Task: estimate the PBE+D3 result for InGaAlSb3 (space group Imm2).
Answer: calculated energy band gap 0.3 eV

Q: What does r2SCAN+SOC give for a (001) slab of tetragonal Hf$_2$TiCN$_2$ (space group #139) (6.9 Å film)?
A: The calculated energy band gap is 0.0 eV.

Q: What does DFT-LDA give for a (0001) slab of omega-phase titanium (9.3 Å film)?
A: The calculated energy band gap is 0.0 eV.
Experimentally, bulk Ti (P63/mmc) has a band gap of 0 eV (a metal, no gap).

Task: estimate the DFT-LDA result for a (010) slab of orthorhombic WSiGe (space group #59) (12.1 Å film).
Answer: calculated energy band gap 0.0 eV

Task: estimate the GGA-PBE result for the (11-20) surface of GaAlO3 (space group R-3) (9.8 Å film).
Answer: calculated energy band gap 2.3 eV
In experiments on GaAlO3 (alloy, R-3c), the band gap is 6.45 eV (film, XPS energy-loss onset).

Q: What does HSE06@PBE give for the (110) surface of PbSnTe2 (space group P4/mmm) (16.2 Å film)?
A: The calculated energy band gap is 0.7 eV.

Task: estimate the HSEsol result for beta-Zn2V2O7 (space group C2/m).
Answer: calculated energy band gap 3.3 eV

Q: What does HSE give for an ultrathin sheet of niobium disulfide?
A: The calculated energy band gap is 0.0 eV.

Q: What does GGA-PBEsol give for a (311) slab of gold (8.6 Å film)?
A: The calculated energy band gap is 0.0 eV.
Experimentally, bulk Au (Fm-3m) has a band gap of 0 eV (a metal, no gap).

Task: estimate the GGA-PBE result for tetragonal Mn$_2$CoPtNi$_{12}$ (space group #139).
Answer: calculated energy band gap 0.0 eV

Q: What does PW91 give for a (0001) slab of trigonal RuIr$_2$ (space group #164) (13.4 Å film)?
A: The calculated energy band gap is 0.0 eV.

Task: estimate the r²SCAN result for Ca3Ag3As2P (space group P-6).
Answer: calculated energy band gap 0.0 eV

Task: estimate the DFT-LDA result for monoclinic YSc$_5$N$_6$ (space group #10).
Answer: calculated energy band gap 0.0 eV

Task: estimate the HSE06@PBE result for a (0001) slab of alpha-quartz germanium dioxide (7.5 Å film).
Answer: calculated energy band gap 4.8 eV
As measured, bulk GeO2 (hexagonal, quartz type, P3121) has a band gap of 6.6 eV.

Q: What does HSE give for β-tin nitride (space group #176)?
A: The calculated energy band gap is 1.4 eV.
In experiments on Sn3N4 (γ, spinel, Fd-3m), the band gap is 1.6 eV (direct, approximate).

Task: estimate the LAK result for a (110) slab of magnesium oxide (7.4 Å film).
Answer: calculated energy band gap 2.4 eV
Measurements on bulk MgO (magnesia, Fm-3m) find a band gap of 7.8 eV.

Q: What does HSE06@PBE give for the (001) surface of monoclinic HfO2 (space group P21/c) (7.9 Å film)?
A: The calculated energy band gap is 6.1 eV.
Experiment gives bulk HfO2 (monoclinic, P21/c) a band gap of 5.7 eV.

Task: estimate the PBE+D3 result for the (110) surface of ZnCl2 (space group I-42d) (5.8 Å film).
Answer: calculated energy band gap 4.4 eV

Q: What does HSE give for monoclinic MgSc$_2$GeO$_6$ (space group #14)?
A: The calculated energy band gap is 6.3 eV.

Q: What does DFT-LDA give for wurtzite BP (space group P63mc)?
A: The calculated energy band gap is 0.8 eV.
Experiment gives BP (F-43m) a band gap of 2.0 eV (298 K).

Q: What does PBE0@PBE give for a sheet of WMoTe4 (space group C2/m) (2 layers)?
A: The calculated energy band gap is 2.0 eV.

Task: estimate the HSE result for a (101) slab of body-centered tetragonal carbon (4.3 Å film, hydrogen-capped).
Answer: calculated energy band gap 3.5 eV
When bulk C (diamond, Fd-3m) is measured, the band gap is 5.5 eV (bulk).

Task: estimate the DFT-LDA result for a (11-20) slab of trigonal Mg$_2$STe (space group #156) (6.4 Å film).
Answer: calculated energy band gap 2.6 eV

Q: What does DFT-LDA give for an ultrathin sheet of 2H-tungsten ditelluride (1 layer)?
A: The calculated energy band gap is 1.2 eV.
Measurements on WTe2 (1T') find a band gap of 0.06 eV (monolayer, film, epitaxial, approximate, spin-orbit gap, STS and ARPES).

Task: estimate the HSE result for a (010) slab of monoclinic Hg$_3$S$_2$Se (space group #8) (19.0 Å film).
Answer: calculated energy band gap 0.8 eV

Task: estimate the GGA-PBE result for monoclinic YLaSi$_2$O$_7$ (space group #5).
Answer: calculated energy band gap 4.9 eV

Task: estimate the DFT-LDA result for monoclinic ScIn$_2$Cu$_3$O$_6$ (space group #12).
Answer: calculated energy band gap 1.1 eV

Task: estimate the GGA-PBE result for a (010) slab of monoclinic Pb$_2$SnS$_3$ (space group #11) (8.4 Å film).
Answer: calculated energy band gap 1.4 eV

Q: What does GGA-PBE give for monoclinic AlIn$_3$P$_2$Sb$_2$ (space group #8) (remark: doubtful: the gap is so narrow that the bands may be crossed or inverted)?
A: The calculated energy band gap is 0.0 eV.

Task: estimate the GGA-PBEsol result for the (110) surface of ScAlN2 (space group P4/mmm) (6.4 Å film).
Answer: calculated energy band gap 1.3 eV

Task: estimate the HSE result for an ultrathin sheet of trigonal GeSSe (space group #156) (3 layers).
Answer: calculated energy band gap 0.5 eV

Task: estimate the LDA (VWN) result for tetragonal Fe$_4$Co (space group #139).
Answer: calculated energy band gap 0.0 eV